Simulation summary

r2SCAN meta-GGA run on V2SeS3 (C2/m) finished: Curie point = 317 K
r2SCAN meta-GGA run on Pb3Pt2PdEu2La (Amm2) finished: Vzz(Pt) = 35.5 ×10²¹ V/m², EFG asymmetry (Pt) = 0.22
HSE06 + spin-orbit coupling run on ordered MoTe1.5Se0.5 (P3m1) finished: undoped Seebeck coefficient at 600 K in the density-of-states scattering model = -442 uV/K, undoped Seebeck coefficient at 900 K in the density-of-states scattering model = -204 uV/K
r²SCAN+rVV10 run on monolayer WS2 on Ir(110) finished: sheet-induced vacuum level shift = -0.267 eV
HSE06 hybrid DFT run on non-crystalline LaAlO3, Ag at an interstitial site (remark: this method failed its lab check; a learned potential made the glass) finished: CTL standard deviation across sites, (+3/+2), relative to E_VBM = 0.65 eV, CTL standard deviation across sites, (+3/+1), relative to E_VBM = 0.24 eV
r2SCAN meta-GGA run on VN on ZnS(110) finished: specific interface energy γi = 1.42 J/m²
GW (G0W0 from r²SCAN) run on RhAsS (Pca2_1) finished: computed band gap = 1.64 eV [measured: RhAsS (phase not stated): band gap 1.2 eV]
r²SCAN + spin-orbit coupling run on TiFePt2 (P4/mmm) finished: Ti orbital moment for magnetization along the c axis = -0.010 Bohr magnetons, Fe orbital moment for magnetization along the c axis = 0.061 Bohr magnetons, Pt orbital moment for magnetization along the c axis = 0.030 Bohr magnetons, orbital magnetic moment of titanium with spins along [110] = -0.023 Bohr magnetons, orbital magnetic moment of iron with spins along [110] = 0.056 Bohr magnetons, orbital magnetic moment of platinum with spins along [110] = 0.031 Bohr magnetons
r²SCAN+U run on YNi4Au3O12 (Im-3) finished: rigidity modulus = 74.4 GPa, modulus of elasticity in tension = 198 GPa, AU = 0.14
r²SCAN + spin-orbit coupling run on CoFe3La2Si4 (P-4m2) finished: magnetocrystalline anisotropy constant = 0.12 MJ/m³, MCA energy = 0.032 meV per magnetic atom
r2SCAN meta-GGA run on Ga6PtRu5 (Immm) finished: Vzz(Pt) = -5.66 ×10²¹ V/m², EFG asymmetry (Pt) = 1
r2SCAN meta-GGA run on V2Cu2O7 (Fdd2), T = 300 K finished: percentage share of four-phonon interactions in the scattering of heat-conducting phonons = 19, percent of lattice heat conduction due to interband phonon tunneling = 32
r²SCAN + spin-orbit coupling run on V2CaO4 (Fddd) finished: magnetocrystalline anisotropy constant = 0.024 MJ/m³, MCA energy = 0.0064 meV per magnetic atom
r²SCAN + spin-orbit coupling run on Cr4MnGa (C2/m) finished: Mn orbital moment for magnetization along [0.18 0 1] = 0.009 Bohr magnetons, Mn orbital moment for magnetization along [1 0 0.54] = 0.008 Bohr magnetons
PBE0 run on Pt2Er Laves phase finished: ΔHf = -1.23 eV per atom [measured: formation enthalpy -323.3 kJ/mol (powder, direct synthesis calorimetry)]
r2SCAN meta-GGA run on CuInO(PO4) (Pnma), at 600 K finished: percentage share of four-phonon interactions in the scattering of heat-conducting phonons = 19, percent of lattice heat conduction due to interband phonon tunneling = 23